First-principles data

Compound; Symmetry; Case; Functional; Remark; Result; expt.
orthorhombic Pd₆AuZn₂; Fmmm; (010) surface plane, 10.9 Å film; r²SCAN; -; calculated band gap 0.00 eV; -
monoclinic Zr₇C₂N₅; C2/m; -; GGA-PBEsol; -; density of states within about 0.4 eV of the Fermi level 0.278 states/eV per atom; -
Zn2TeS; P-4m2; -; GGA-PBEsol; -; "density 5.162 g/cm³; mean distance to the nearest neighbour 2.428 Å; mean distance from S to its 4 nearest neighbours 2.376 Å; mean distance from Te to its 4 nearest neighbours 2.584 Å"; -
Ba2MgO3; C2/c; -; HSE06; -; "calculated widest gap near the Fermi level 5.095 eV; calculated gap between filled and empty levels 5.095 eV"; -
Ti2Ni2GeSi; Pmc21; (010) surface, 21.1 Å film; HSE06; doubtful: it includes the strain energy of another functional's geometry; surface energy 2.59 J/m2; -
CeRuSn; C2/m; (001) surface, 14.4 Å film; r²SCAN; -; work function 4.13 eV; -
triclinic K₂FeCuC₆N₆; P1̄; neutral K monovacancy, 32-atom cell; GGA-PBEsol; -; "net spin moment of the cell 1 μB; largest spin moment on one atom 0.502 μB"; -
Ruddlesden-Popper Sr₃Fe₂O₆; -; (101) surface plane, 7.5 Å film; GGA-PBEsol; not the ground state; work function 3.55 eV; -
monoclinic AgCd₂GaS₂Se₂; Pm; Ge at the Ga position, 1 in 4; HSE06; -; "calculated widest gap near the Fermi level 1.439 eV; calculated gap between filled and empty levels 0.000 eV"; -
rhombohedral FrKCl₂; R3̄m; (112̄0) surface plane, 7.0 Å film; HSE06; -; calculated band gap 4.87 eV; -
SrPt2As2; P21/c; (010) surface, 8.9 Å film; GGA-PBEsol; doubtful: the cells may differ in a second way, such as a distortion that only some of them made, so their differences needn't come from the stated change; surface energy 0.77 J/m2; -
hexagonal Ti₃Sn; -; Na at the Sn position, 1 in 6; GGA-PBEsol; -; substitution energy 4.05 eV; -
Cr2Ag2SbS6; C2/m; (010) surface, 16.1 Å film; HSE06; -; ionization energy 5.13 eV; -
tetragonal In₄N₂PAs; P4̄2m; neutral P monovacancy, 32-atom cell; HSE06; -; "calculated widest gap near the Fermi level 0.612 eV; calculated gap between filled and empty levels 0.000 eV"; -
monoclinic Rb₂CuCl₂Br₂; P2₁/c; Ga at the Cu position, 1 in 4; GGA-PBEsol; -; "calculated widest gap near the Fermi level 1.629 eV; calculated gap between filled and empty levels 0.000 eV"; undoped Rb2CuCl2Br2 (Cmce): optical gap = 1.88 eV (powder, called the band gap by the source)
Hf2Te3Se3; Pm; -; HSEsol; -; calculated band gap 0.00 eV; -
tetragonal ZrAuAl₂; P4/mmm; Hg at the Al position, 1 in 16; MACE-MPA-0 (machine-learned potential); -; substitution energy 0.99 eV; -
monoclinic Pd₃Ni₇; C2/m; (100) surface plane, 19.1 Å film; PET-OMat-S (machine-learned potential); -; surface energy 1.95 J/m2; -
Y4AsPSe2; P2/m; neutral Y vacancy (next to 1 As, 2 P and 3 Se), 32-atom cell, from the pure elements; MS1; doubtful: it includes the strain energy of another functional's geometry; defect formation energy 2.55 eV; -
cubic ZrIr₇; Fm3̄m; -; vdW-DF-cx; -; density of states within about 0.4 eV of the Fermi level 0.754 states/eV per atom; -
cubic WCr; Pm3̄m; (110) surface plane, 10.6 Å film; v2-sregTM; -; density of states within about 0.2 eV of the Fermi level 0.841 states/eV per atom; -
trigonal IrCu₃Al₆; P3m1; (112̄0) surface plane, 6.2 Å film; LDA; doubtful; density of states within about 0.2 eV of the Fermi level 0.318 states/eV per atom; -
trigonal TiTa₃W₂N₆; P3m1; P at the N position (site 4 of 6), 5.56% P; GGA-PBEsol; -; "density of states within about 0.4 eV of the Fermi level 0.358 states/eV per atom; spin polarisation near the Fermi level -1.12 %; net spin moment of the cell 0.211 μB; largest spin moment on one atom 0.031 μB"; -
monoclinic Ag₃BiSe₄; C2/m; Sb at the Se position (next to 4 Ag and 2 Bi), 1 in 16; vdW-DF-cx; -; density of states within about 0.4 eV of the Fermi level 0.390 states/eV per atom; -